GaVO4 (space group Cmmm), at 5 GPa by PBE → volume per atom 10.0 Å³/atom
matlockite-type BaClF (space group P4/nmm), +0.8% biaxial strain in the (001) plane by PBE (remark: without LO-TO splitting) → highest Γ-point phonon frequency 266 1/cm
ruthenium niobium oxide (RuNbO4) (space group Cmmm) by SevenNet-l3i5 (machine-learned potential) → volume per atom 11.5 Å³/atom
potassium barium hydride (KBaH3) (space group Pm-3m) by PBE0@PBE → computed energy gap 3.54 eV
strontium hafnium tin oxide (Sr2HfSnO6) (space group I4/m), -2% uniaxial strain along [110] by PBE → CBM effective mass 0.38 m_0
HfSiC2 (space group P3m1) by RPBE (remark: doubtful) → CBM effective mass 0.66 m_0
lanthanum gallium germanide (LaGaGe) (space group I41md) by SevenNet-l3i5 (machine-learned potential) (remark: without LO-TO splitting) → highest Γ-point phonon frequency 230 1/cm
Ni-Ag-Al compound NiAg2Al3 (space group P4/mmm), -0.75% biaxial strain in the (001) plane by PBEsol → DOS near EF (about ±0.2 eV) 0.253 states/eV per atom, energy relative to the unstrained structure 0.521 meV atom⁻¹, mean in-plane stress σ∥ (positive = tensile) -0.481 GPa
barium zirconium titanium oxide (Ba2ZrTiO6) (space group Amm2) by PBEsol → ρ 6.133 g/cm3, average nearest-neighbor distance 2.117 Å, unit-cell edge length a 8.062 Å, b-axis lattice constant 5.833 Å, lattice constant c 5.870 Å, average nearest-neighbor distance at the 6-coordinate Zr site 2.082 Å
Na3S2Se (space group P4/mmm) by LDA → DOS near EF (about ±0.2 eV) 0.316 states/eV per atom
rhombohedral Bi, -1% biaxial strain in the (0001) plane by rSCAN → volume per atom 36.6 Å³/atom; vs expt.: unstrained Bi (R-3m): volume 35.38 Å³/atom (diffraction)
ordered AuCl0.5I0.5 (space group Amm2) by LDA (remark: without LO-TO splitting) → highest Γ-point phonon frequency 187 1/cm